First-principles data

Formula  Symmetry  Case  Theory  Remark  Result  observed
Nb5VW4  P4/mmm  (101) surface plane, 12.5 Å slab  vdW-DF3-opt1  -  calculated band gap 0.00 eV  -
BaSrAl4S8  C222  -  PET-MAD-S 1.6 (machine-learned potential)  -  volume 24.8 Å³/atom  -
BaSrAgBi  F-43m  (110) surface, 8.6 Å film  HSE06  -  surface energy 0.46 J/m2  -
YTaO4  Pmn21  neutral Y-on-Ta antisite, 24-atom cell, from the pure elements  PBEsol  -  formation energy 1.87 eV  -
LiBi4Nb3O14  C2/c  V_{Bi}^{0} center (7-fold site), 44-site supercell  DD-r2SCANH  -  calculated widest gap near the Fermi level 1.673 eV; calculated gap between filled and empty levels 1.673 eV; net spin moment of the cell 1 μB; largest spin moment on one atom 0.227 μB  undoped LiBi4Nb3O14 (C2/c): band gap 3.0 eV (UV-visible spectra)
Co3NiCu10  C2  -  HISS  doubtful: it includes the strain energy of another functional's geometry  energy of mixing from Co2Cu5 and Ni2Cu5 in the Immm structure -11.48 meV/atom  -
Au2Al  Cmc2_1  (010) surface plane, 8.8 Å slab  HSE06  -  work function 4.66 eV  -
Ba4IrCuZn2  P-6m2  (11-20) surface plane, 6.6 Å slab  r²SCAN  -  calculated band gap 0.00 eV  -
TiTaWAl  F-43m  (110) surface plane, 6.7 Å slab  r2SCAN+SOC  -  work function 4.64 eV  -
NbRu2Ni  P4/mmm  Ti substituting for Nb, 1 in 8  optPBE-vdW  -  density of states within about 0.4 eV of the Fermi level 0.869 states/eV per atom  -
Sr2Zn3O5  Immm  V_{Zn}^{0} center (4-fold site), 50-atom host supercell, chemical potentials taken from the elemental phases  r2SCAN+D3(BJ)-ATM  -  formation energy 3.40 eV  -
Ba2AgIn2  C2/m  -  rev-vdW-DF2  -  density of states within about 0.4 eV of the Fermi level 0.584 states/eV per atom  -
Ru5Pt3  Cmm2  neutral Ru vacancy (next to 4 Pt and 8 Ru), 32-atom cell  HSE06  -  density of states within about 0.4 eV of the Fermi level 0.888 states/eV per atom  -
Cu3SbTe4  Pmn2_1  -  PBEsol  -  formation energy 0.00 eV/atom  -
In3AsS3  Cm  (010) surface, 4.0 Å film  PBEsol  doubtful  ionization potential 5.76 eV  -
MnFeSi2  P4/mmm  Mn_{Fe}^{0} center, 32-site supercell  r²SCAN  doubtful: the cells may be in different spin or electronic states, so their differences needn't come from the stated change  density of states within about 0.4 eV of the Fermi level 0.495 states/eV per atom  -